Computed values

Ca2VO4 (Pbam), spins alternating (010) planes
functional: r²SCAN+rVV10
net magnetic moment μ: 0.00 Bohr magnetons per atom

Mn2HgGa (P4/mmm)
functional: LDA
net magnetic moment μ: 1.34 Bohr magnetons per atom

rhombohedral Sr3FeRuO8 (R3m)
functional: MS0
net magnetic moment μ: 0.39 Bohr magnetons per atom

tetragonal CoNi12Cu3 (P4/mmm)
functional: r2SCAN
net magnetic moment μ: 0.57 Bohr magnetons per atom

trigonal MnFe2Co4Ni2 (P3m1), cell parameters taken from MnFe2Co4Pd2
functional: rVV10
net magnetic moment μ: 1.39 Bohr magnetons per atom

orthorhombic Ba4NiAgO8 (Cmmm), uniaxial strain ε = +2% along [100]
functional: LDA
net magnetic moment μ: 0.06 Bohr magnetons per atom

tetragonal UAuSb2 (P4/nmm), biaxially strained by +3% in the (001) plane, cell otherwise fixed
functional: HSE06
net magnetic moment μ: 0.00 Bohr magnetons per atom
experimental value: unstrained UAuSb2 (P4/nmm): saturation moment per atom 0.2 μB (1.9 K, spontaneous magnetization)

HfMn2AsP (P4/nmm)
functional: r2SCAN
net magnetic moment μ: 0.60 Bohr magnetons per atom

tetragonal Mn5Ga2Al (I4/mmm)
functional: v2-sregTM
remark: not the ground state
net magnetic moment μ: 1.21 Bohr magnetons per atom

cubic TiVFeCo (F-43m), biaxial ε∥ = +1.6%, (001) plane
functional: WC
net magnetic moment μ: 0.44 Bohr magnetons per atom

inverse Heusler Mn2CoGe (F-43m), uniaxial strain ε = +1.2% along [110]
functional: r2SCAN
net magnetic moment μ: 1.79 Bohr magnetons per atom
experimental value: unstrained Mn2CoGe (F-43m): saturation moment per atom 0.7475 μB (polycrystal, 5 K, SQUID)

rhombohedral Gd2Rh3Al (R-3m)
functional: PBEsol
net magnetic moment μ: 2.34 Bohr magnetons per atom